Simulation summary

With LDA, we obtain for rock-salt hafnium carbide(110) (Fm-3m, #225) (4.8 Å slab) a workfunction of 3.95 eV. Measurements on HfC (Fm-3m) find a work function of 3.3 eV (approximate value).
With GGA-PBE, we obtain for monoclinic indium germanate(110) (10.6 Å slab) an ionisation energy of 7.39 eV.
Calculations on Rh3 Si2 (P-3m1, #164) with GGA-PBEsol yield a lattice parameter a of 3.958 Å, a unit cell dimension c of 5.039 Å, a density of 8.865 g/cc, a mean nearest-neighbour distance of 2.399 Å and a shortest interatomic distance of 2.375 Å.
With rSCAN, we obtain for hP12-tungsten diboride (P6_3/mmc, #194) a density of states within about 0.4 eV of the Fermi energy of 0.260 states/eV per atom.
Calculations on a neutral Se vacancy in a sheet of NbSe2 (under +2.4% of biaxial strain in its plane, 36-atom cell, Nb-rich) with PET-OMat-S (machine-learned potential) yield a ΔE_f of 0.96 eV.
With GGA-PBE, we obtain for B2 ScAg(110) (Pm-3m, #221) (12.2 Å slab) a workfunction of 3.60 eV.
Calculations on substitutional zinc on the aluminum site (site 3 of 4) in Al2 Ga1 N3 (P3m1, #156) (1-in-16 replacement) with GGA-PBEsol yield a lattice parameter a of 3.136 Å, a unit cell dimension c of 15.26 Å, an average distance from the dopant site to its 4 nearest neighbors of 2.005 Å and a volumetric strain based on volume per atom of 0.597 %.
Calculations on N2 Ti1 Zr1(11-20) (P-6m2, #187) (4.6 Å slab) with r²SCAN yield a density of states within about 0.2 eV of the Fermi energy of 0.699 states/eV per atom.
With GGA-PBE, we obtain for Ga3 Pt1 Y1(100) (I-4m2, #119) (6.1 Å slab) a theoretical energy gap of 0.00 eV.
Calculations on L21 Ru2FeSn with WC (remark: doubtful: it includes the strain energy of another functional's geometry) yield a formation energy per atom of 0.01 eV/atom.
Calculations on β-lanthanum(001) (15.3 Å slab) with GGA-PBEsol yield a workfunction of 2.88 eV. When La (α, hexagonal, P63/mmc) is measured, the work function is 3.5 eV.
With LDA, we obtain for a sheet of WS2 (P63/mmc) (2 layers) a theoretical energy gap of 1.30 eV. Measurements on WS2 (single layer 1H, P63/mmc) find a band gap of 2.4 eV (monolayer, film).
Calculations on ZrSnSe4 (P2/m) with PBE+D3(BJ) yield a lattice parameter a of 5.980 Å, a length of lattice vector b of 3.770 Å, a unit cell dimension c of 6.710 Å, a density of 5.776 g/cc, a mean nearest-neighbour distance of 2.698 Å and an interaxial angle β in the conventional cell of 92.16 degrees.
With GGA-PBEsol, we obtain for Pt1 Ru3(100) (Imm2, #44) (8.1 Å slab) a density of states within about 0.2 eV of the Fermi energy of 1.452 states/eV per atom.
With SevenNet-0 (machine-learned potential), we obtain for Hf1 N3 Nb1 Zr1 (P3m1, #156) a formation energy per atom of -1.50 eV/atom.
With HSE06@PBE, we obtain for Mg1 O2 Zn1 (P3m1, #156) a theoretical energy gap of 3.46 eV. Experimentally, Mg0.5Zn0.5O (alloy) has a band gap of 4.5 eV (film).